First-principles data

Crystal & Space group & Method & V/N [A^3/atom] & measured \\
\hline
Ra1 S3 Sn1 & P63/mmc & r²SCAN+rVV10 & 26.4 & - \\
K1 Nb1 O3 & Cc & r2SCAN & 14.9 & K1 Nb1 O3 (P4mm): volume = 12.98 Å³/atom (diffraction) \\